| crystal | symmetry | system | method | remark | highest Γ-point phonon frequency [cm^-1] | observed |
|---|---|---|---|---|---|---|
| WHfCN | P4/mmm | - | PBE | without LO-TO splitting | 564 | - |
| Sc2CO | R3m | - | PBE | without LO-TO splitting | 660 | - |
| zinc-blende GaSb | F-43m | +4.5% biaxial strain in the (001) plane | vdW-DF2 | without LO-TO splitting | 166 | unstrained GaSb (zinc blende, F-43m): highest zone-centre phonon 225.6 cm⁻¹ (Raman scattering) |
| chalcopyrite-type LiPN2 | - | biaxially strained by -1% in the (001) plane | PBE | without LO-TO splitting | 1020 | - |
| NaCl-type CsF | - | - | r²SCAN | without LO-TO splitting | 127 | CsF (Fm-3m): highest zone-centre phonon 127 cm⁻¹ (film, far-infrared transmission) |
| GaB2As3 | Imm2 | biaxially strained by +1% in the (001) plane | PET-OMat-S (machine-learned potential) | without LO-TO splitting | 612 | - |
| Ga2AlNAs2 | P3m1 | - | PBE | without LO-TO splitting | 535 | - |
| Li6O2ClBr | P4/mmm | +2% biaxial strain in the (001) plane, other dimensions held | PBEsol | without LO-TO splitting | 561 | - |
| GaInAsP | Pmn21 | - | PBEsol | without LO-TO splitting | 349 | - |
| AgAsF4 | Cmmm | - | PET-MAD-S 1.6 (machine-learned potential) | without LO-TO splitting | 465 | - |
| Zr3Hf2O10 | I4/mmm | - | MACE-MPA-0 (machine-learned potential) | without LO-TO splitting | 690 | - |
| rock-salt PbTe | - | under uniaxial strain of -0.75% in the [111] direction | CHGNet 0.3.0 (machine-learned potential) | without LO-TO splitting | 27 | unstrained PbTe (rock salt, Fm-3m): highest zone-centre phonon 18 cm⁻¹ (5 K, optical spectroscopy) |
| 4H-Ge | P63/mmc | (0001) in-plane biaxial strain of +2.25%, no out-of-plane cell relaxation | GFN1-xTB (tight binding) | without LO-TO splitting | 204 | unstrained Ge (Fd-3m): highest zone-centre phonon 301 cm⁻¹ (Raman spectroscopy) |
| CsAu | Pm-3m | -2.25% uniaxial strain along [111] | LDA | without LO-TO splitting | 77 | - |
| InSbSe3 | R3m | - | r2SCAN+D3(BJ) | without LO-TO splitting | 211 | - |
| WS2 | - | sheet, biaxial strain ε∥ = +3% | PBEsol | without LO-TO splitting | 423 | - |
| γ-Si3N4 | Fd-3m | at 1.5 GPa | PBEsol | without LO-TO splitting | 960 | Si3N4 (P63/m) at ambient pressure: highest zone-centre phonon 1047 cm⁻¹ (Raman) |
| Zn2Th | P6/mmm | +3.6% [1-100]/[11-20] shear strain | r²SCAN | without LO-TO splitting | 202 | - |
| trigonal Te | - | biaxially strained by -2% in the (0001) plane | PET-MAD-S 1.6+D3(BJ) (machine-learned potential) | without LO-TO splitting | 135 | unstrained Te (P3221): highest zone-centre phonon 142 cm⁻¹ (Raman) |
| Ba2ScTaO6 | P4/mmm | on the lattice of Ba2AlTaO6 | PBE | without LO-TO splitting | 823 | - |
| SnBeSe2 | R-3m | - | PBEsol | without LO-TO splitting | 296 | - |
| HgCdSTe | P3m1 | (0001) in-plane biaxial strain of -1.5%, no out-of-plane cell relaxation | Stillinger-Weber (force field) | without LO-TO splitting | 339 | - |
| γ-GaSe | R3m | - | PET-MAD-S 1.6+D3(BJ) (machine-learned potential) | without LO-TO splitting | 305 | highest zone-centre phonon 307.4 cm⁻¹ (γ, single crystal, 298 K, A1 mode, Raman scattering) |
| antifluorite Li2O | - | - | PBE+D3 | without LO-TO splitting | 564 | highest zone-centre phonon 520 cm⁻¹ (antifluorite, powder, Raman spectroscopy) |